crystal & symmetry & case & experiment & functional & remark & result \\
\hline
(11-20)-oriented Al1 N4 Ti3 surface & #156 & film 8.0 angstroms in thickness & - & PBE & doubtful: it includes the strain energy of another functional's geometry & specific surface energy 1.5 J m-2 \\
Al1 B1 N2 & #8 & neutral O_i center, 32-atom cell, chemical potentials of the pure elements & - & LDA & doubtful: it includes the strain energy of another functional's geometry & formation energy E_f -0.7 eV \\
NiAs-type nickel(II) telluride & #194 & neutral H_i center, 32-atom simulation cell, Ni-rich chemical potentials & - & PET-OMat-S (machine-learned potential) & - & formation energy E_f 0.9 eV \\
(001)-oriented C3 Hf2 Ti1 surface & #71 & film 4.8 angstroms in thickness & - & r2SCAN & - & workfunction 3.5 eV \\
lithium aluminate & #92 & - & volume 10.52 Å³/atom (diffraction) & WC & - & cell volume per atom 11 Å^3/atom \\
zinc silicon nitride & #14 & - & - & LDA & - & calculated band gap 3.3 eV \\
Cu4 Ge1 Mn2 S8 Si1 & #6 & - & - & r2SCAN & - & E_f -0.7 eV/atom \\
(010)-oriented tantalum pentoxide surface & #65 & film 6.6 angstroms in thickness & - & PET-OMAD-S (machine-learned potential) & - & specific surface energy 0.8 J m-2 \\